Calculated properties

YMnFeAl2C (Pmmm); HSE06; net spin moment: 0.83 μB/atom
Hf₃S₅Te (P31m); mTASK; computed Eg (direct): 2.151 eV
SrPbHf2S4O2 (Imm2); PBEsol; bulk modulus K: 79 GPa
CdPbO₃ (R3̄); SevenNet-0 (machine-learned potential) (remark: without LO-TO splitting); highest-frequency Γ mode without LO–TO splitting: 499 cm-1
AlAsSe₃ (C2/m); MACE-MPA-0+D3(BJ) (machine-learned potential) (remark: without LO-TO splitting); highest-frequency Γ mode without LO–TO splitting: 334 cm-1
Rb₂AcYS₄ (P2/m); SevenNet-l3i5 (machine-learned potential); volume per atom: 30.6 Å³/atom
Ga₇AsSb₆ (R3m); PBEsol; volume per atom: 27.7 Å³/atom
KAlS₂ (P4̄m2); HSE06; computed electronic band gap: 2.99 eV
Ru2IrSi3 (P4/mmm); PBEsol (remark: without LO-TO splitting); highest-frequency Γ mode without LO–TO splitting: 430 cm-1
Sn₄CGe₃ (P3m1); PET-OMAD-S (machine-learned potential) (remark: without LO-TO splitting); highest-frequency Γ mode without LO–TO splitting: 502 cm-1
Si₅Ge₃Sn₂ (R3m), pressure: 2 GPa; PBEsol; lowest ω_opt(Γ) (< 0 if imaginary): 37.24 cm-1
MnMo₃Co₄ (I4/mmm); PBEsol; computed electronic band gap: 0.00 eV
hafnium germanate (HfGeO₄) (Pmn2₁); PET-OMat-S (machine-learned potential); volume per atom: 11.2 Å³/atom; vs expt.: HfGeO4 (I41/a): volume = 10.34 Å³/atom (diffraction)
Nb₆RhGa (Pm3̄); LDA; computed electronic band gap: 0.00 eV
D03 Fe₃Ga (Fm3̄m), pressure: 4 GPa; HISS; electronic density of states near the Fermi level (within about 0.2 eV): 0.279 states/eV per atom; near-EF spin polarization: -27.95 %; maximum local spin moment: 3.273 μB; vs expt.: Fe3Ga (Fm-3m) at ambient pressure: ordered moment = 2.5 μB (for Fe)
CaLa2Mg (P4/mmm), on the lattice of CaLa2Zn; PBEsol; electronic density of states near the Fermi level (within about 0.2 eV): 0.995 states/eV per atom; average vF: 2.748 10⁵ m/s; direction-averaged Drude plasma frequency: 2.861 eV; in-plane Drude plasma frequency: 2.964 eV; Drude plasma energy ħω_p along the c axis: 2.643 eV; direction-averaged resistivity scaling figure of merit (ρ0λ): 21.77 10⁻¹⁶ Ω m²
YPtP (P6̄m2); PBEsol; phonon-induced electrical resistivity parallel to the basal plane at 300 K: 32.56 μΩ cm; c-axis resistivity due to electron-phonon scattering at 300 K: 25.86 μΩ cm; electron-phonon coupling constant λ: 0.459; average distance an electron travels between collisions at 300 K: 6.391 nm
CoV (Pm3̄m); MS-B86bl; ΔEf: -0.23 eV atom⁻¹
LaCo3Pd2 (Cmmm); MACE-MPA-0 (machine-learned potential) (remark: without LO-TO splitting); highest-frequency Γ mode without LO–TO splitting: 237 cm-1
Ir₂Au (I4/mmm); PET-OMAD-S (machine-learned potential); volume per atom: 15.1 Å³/atom
Mg₂AuCu₃ (R3̄m); HSE06; computed electronic band gap: 0.00 eV
scheelite-type zirconium germanate, biaxially strained by +0.8% in the (100) plane; rigid-ion Morse (force field) (remark: without LO-TO splitting); highest-frequency Γ mode without LO–TO splitting: 896 cm-1; vs expt.: unstrained ZrGeO4 (I41/a): highest zone-centre phonon = 802 cm⁻¹ (powder, Raman spectroscopy)
CaZn₅Te₆ (P3̄1m); r²SCAN+SOC; electronic density of states near the Fermi level (within about 0.4 eV): 0.280 states/eV per atom
SrMg2H6 (P-31m), -0.75% biaxial strain in the (11-20) plane; r2SCAN (remark: without LO-TO splitting); highest-frequency Γ mode without LO–TO splitting: 1359 cm-1
baddeleyite titania, biaxially strained by +3% in the (001) plane; PBEsol; lowest ω_opt(Γ) (< 0 if imaginary): 129.0 cm-1
Ge₄SSe₂Te (Cmmm); PBEsol; volumetric mass density: 5.777 g/cc; average nearest-neighbour interatomic distance: 2.745 Å; cell length a: 7.892 Å; unit-cell edge length b: 11.19 Å; lattice parameter c: 3.960 Å; mean distance between the germanium site and the 6 closest atoms: 2.798 Å
scandium tantalate (ScTaO₄) (P2₁/c); mTASK; computed Eg (direct): 3.946 eV
CaLaCu₄ (Imm2); PBEsol (remark: without LO-TO splitting); highest-frequency Γ mode without LO–TO splitting: 199 cm-1
M'-gadolinium tantalate, +4.5% shear deformation between [010] and [100]; PET-OMat-S (machine-learned potential) (remark: without LO-TO splitting); highest-frequency Γ mode without LO–TO splitting: 782 cm-1
V₄Mo (R3̄m), pressure: 12 GPa; r²SCAN+SOC; volume per atom: 13.0 Å³/atom
Zn₂TiSnO₆ (R3); PBEsol (remark: without LO-TO splitting); highest-frequency Γ mode without LO–TO splitting: 713 cm-1
VZn₂Ga (C2/m); HSE06; electronic density of states near the Fermi level (within about 0.4 eV): 0.238 states/eV per atom